Computed values

## alpha-tin, -1.6% axial strain in the [001] direction
GFN1-xTB (tight binding) results
volume: 34.3 Å³/atom
observed: unstrained Sn (Fd-3m): volume = 34.19 Å³/atom (diffraction)

## Fe2PtNi in Pmmm, biaxially strained by -0.8% in the (010) plane
EAM (force field) results
energy relative to the unstrained cell: 0.470 meV/atom
mean in-plane stress, positive in tension: -0.811 GPa

## Li2SbAsO6 in R-3, 100% unlike-species pairs, R-3 ordering
SCAN results
remark: doubtful
hole mass (harmonic mean over directions): 3.233 m_e

## CdCuGa4O8 in F-43m
LDA results
net moment: 0.07 μB/atom

## CdZnS2 in Cm
Stillinger-Weber (force field) results
volume: 22.2 Å³/atom

## LiLaMo2O8 in I-4
SevenNet-0 (machine-learned potential) results
volume: 14.0 Å³/atom

## Mg2ZrSiO6 in Pmm2
PBEsol results
calculated band gap: 2.38 eV

## Cu2S in P43212, +1% uniaxial strain along [110]
PBE0 results
calculated smallest direct gap: 2.564 eV
observed: Cu2S (γ): smallest direct gap = 1.7 eV (film, 300 K, transmission and reflection)

## NdNi4C4 in P42/n
PBE results
lattice constant a: 7.125 Å
lattice constant c: 3.740 Å

## LiMg2Ag in Fm-3m, +0.75% axial strain in the [111] direction
PBE results
volume: 18.7 Å³/atom

## CuAuBrI in Pmm2, pressurized to 1.5 GPa
PBEsol results
volume: 26.3 Å³/atom

## La4N2Te3 in Pnnm
r²SCAN+D3(BJ)-ATM results
volume: 29.9 Å³/atom

## K2CuBiF6 in P4/mmm
PBEsol results
calculated band gap: 0.00 eV

## CdHgSSe in Pmm2, +1.2% biaxial strain in the (001) plane
r²SCAN results
volume: 27.7 Å³/atom

## Ga2Al2SbPAs2 in Aem2, biaxially strained by -3% in the (010) plane
r²SCAN results
hole mass (harmonic mean over directions): 0.208 m_e
energy relative to the unstrained cell: 21.63 meV/atom
mean in-plane stress, positive in tension: -4.962 GPa

## WTiO4 in Pmn21, +1.2% shear strain between [010] and [001]
PBE results
energy relative to the unstrained cell: 1.136 meV/atom
shear stress: 2.724 GPa

## Cu2CdZnO4 in P4/mmm
SevenNet-l3i5 (machine-learned potential) results
shear modulus (Hill average): 47.65 GPa
Young's modulus (Hill average): 130.0 GPa
elastic constant C11: 198.9 GPa
elastic constant C12: 140.8 GPa
elastic constant C13: 130.8 GPa
elastic constant C33: 233.3 GPa

## Ba2HfMnO6 in P4/mmm
r²SCAN+rVV10 results
remark: not the ground state
volume: 13.0 Å³/atom

## Al3NAs2 in P3m1
PBE0 results
remark: doubtful: the run may have ended in a false, metastable or unconverged electronic or spin state
calculated smallest direct gap: 0.385 eV

## platinum (Pt)
EAM (force field) results
bulk modulus: 281 GPa
observed: bulk modulus = 278 GPa

## AgIn2Sn in R3m
PBEsol results
energy of formation: 0.05 eV/atom

## HfSn3S8 in P2/m
PET-OMAD-S+D3(BJ) (machine-learned potential) results
volume: 21.0 Å³/atom

## Zn8S7Se in P3m1, biaxially strained by +1.5% in the (0001) plane
Stillinger-Weber (force field) results
volume: 20.5 Å³/atom

## WMoSSe3 in P3m1, biaxially strained by -1.5% in the (0001) plane
vdW-DF-C09 results
hole mass (harmonic mean over directions): 1.020 m_e

## In4Te2SeS in P3m1, biaxially strained by -1.5% in the (0001) plane
PBE+D3(BJ) results
energy relative to the unstrained cell: 3.502 meV/atom
mean in-plane stress, positive in tension: -1.067 GPa

## BiGaSeTe2 in R3m
PBE+D3(BJ) results
density: 7.228 g/cm³
mean distance to the nearest neighbour: 2.877 Å
lattice constant a: 4.109 Å
lattice constant c: 28.89 Å
mean distance from the Ga site to its 6 nearest neighbours: 2.805 Å

## In5AlN6 in Cm
PBE results
remark: doubtful: the gap is so narrow that the bands may be crossed or inverted
calculated smallest direct gap: 0.095 eV

## Pb2SSe in R-3m
PBEsol results
shear modulus (Hill average): 31.45 GPa
Young's modulus (Hill average): 79.62 GPa
elastic constant C11: 96.70 GPa
elastic constant C12: 29.30 GPa
elastic constant C13: 44.19 GPa

## MgZnGe2O6 in C2/c, on the lattice of MgZnSi2O6
r²SCAN results
mean distance to the nearest neighbour: 1.774 Å
mean distance from the Ge site to its 4 nearest neighbours: 1.745 Å

## MnCoPd3Ni3 in P-4m2, biaxially strained by -1.5% in the (100) plane
PBEsol results
lattice constant c: 7.321 Å
density: 10.31 g/cm³
mean distance to the nearest neighbour: 2.548 Å
shortest distance from Mn to its first shell of neighbours: 2.545 Å
longest distance from Mn to its first shell of neighbours: 2.591 Å
strain normal to the (100) plane: 1.927 %

## monoclinic silver carbonate, [100]–[010] shear strain: +1.2%
PBE results
energy relative to the unstrained cell: 0.038 meV/atom
shear stress: 0.071 GPa

## L11 NiCu in R-3m, biaxially strained by +2% in the (0001) plane
PBEsol results
remark: doubtful
density of states within about 0.2 eV of the Fermi level: 0.890 states/eV per atom
spin polarisation near the Fermi level: -17.00 %